## YZrAl (P4/nmm)
optB88-vdW results
E_f: -0.3 eV per atom

## MgTe (P4_2/mnm)
PET-OMat-S (machine-learned potential) results
average volume per atom: 36 Å3/atom
experiment: MgTe (P63mc): volume 33.00 Å³/atom (diffraction)

## Al3PAsSb (C222_1), at 1.5 GPa
HSE06 results
theoretical band gap: 1.8 eV

## NbWSSe3 (P3m1)
PBEsol results
remark: doubtful: it includes the strain energy of another functional's geometry
E_f: -0.8 eV per atom

## rhombohedral Bi (R-3m), -0.8% biaxial strain in the (11-20) plane
r²SCAN results
frequency of the lowest Γ-point optical mode (negative values denote imaginary frequencies): 85.94 1/cm

## LaPtZn (P-6m2)
LAK results
E_f: -1.0 eV per atom

## WTiSiN (Pmm2)
PBEsol results
frequency of the lowest Γ-point optical mode (negative values denote imaginary frequencies): 121.1 1/cm
e-ph coupling constant: 0.370
electron mean free path at 300 K: 6.204 nm

## Zn2Al (C2/m)
optB88-vdW results
remark: doubtful: it includes the strain energy of another functional's geometry
E_f: 0.0 eV per atom

## ScInAl2O6 (P-3m1), at 12 GPa
r²SCAN results
theoretical band gap: 4.0 eV

## PtAl3 (P-3m1), on the lattice of CuAl3
SG4 results
density of states N(E) averaged over approximately E_F ± 0.2 eV: 0.387 states/eV per atom
mean Fermi velocity ⟨v_F⟩: 7.767 10⁵ m/s
ħω_p (directional average): 7.889 eV
Drude plasma frequency for light polarized in the basal plane: 7.162 eV
c-axis Drude plasma frequency: 9.170 eV
ρ × λ (directional average): 8.396 10⁻¹⁶ Ω m²

## LaYCo2 (Amm2)
HSE06 results
theoretical band gap: 0.0 eV

## VPt (P4/mmm)
MS2 results
E_f: -0.6 eV per atom

## V4InSnC2 (P-6m2)
OFR2 results
theoretical band gap: 0.0 eV

## SnGe12Si3 (P3m1), +1.5% biaxial strain in the (0001) plane
PBEsol results
theoretical band gap: 0.0 eV

## NiAuPb2 (P-3m1), -3.6% biaxial strain in the (10-10) plane, other dimensions held
r²SCAN results
mean nearest-neighbour distance: 2.629 Å
shortest Pb–X distance (X in the first shell): 2.700 Å
d_max from Pb to its first coordination shell: 2.884 Å

## NaLi2AcP2 (P-3m1), -3% biaxial strain in the (0001) plane
PBEsol results
remark: without LO-TO splitting
maximum zone-center phonon frequency (no LO-TO splitting): 418 1/cm